First-principles data

According to r2SCAN, lithium disilicate (Li$_{2}$Si$_{2}$O$_{5}$) (space group No. 60) has a formation energy from the elements of -2.83 eV atom⁻¹. When Li2Si2O5 (Ccc2) is measured, the formation enthalpy is -2560 kJ/mol, or -2.948 eV/atom (powder, 298.15 K, hydrofluoric acid solution calorimetry).
At the r²SCAN+U level, Ca$_{3}$Mg$_{21}$Mn$_{4}$O$_{32}$ (space group No. 65) shows a formation energy from the elements of -2.83 eV atom⁻¹.
At the r2SCAN level, TlPr7V4O16(AsO4)4 (space group I-42m) shows a formation energy from the elements of -2.70 eV atom⁻¹.
At the r²SCAN+rVV10 level, NaBi3O8 (space group Cmmm) shows a formation energy from the elements of -1.04 eV atom⁻¹.
At the r2SCAN level, Zr$_{2}$Fe$_{3}$Pd (space group No. 166) shows a formation energy from the elements of -0.25 eV atom⁻¹.
At the r2SCAN level, tetragonal silver(II) oxide shows a formation energy from the elements of -0.15 eV atom⁻¹. Experiment gives Ag2O2 (P21/c) a formation enthalpy of -24.3 kJ/mol (single crystal, 298 K).
At the r²SCAN+U level, Zn$_{2}$Fe$_{3}$RhO$_{8}$ (space group No. 166) shows a formation energy from the elements of -1.60 eV atom⁻¹.
At the r2SCAN level, La2YIr (space group Pnma) shows a formation energy from the elements of -0.54 eV atom⁻¹.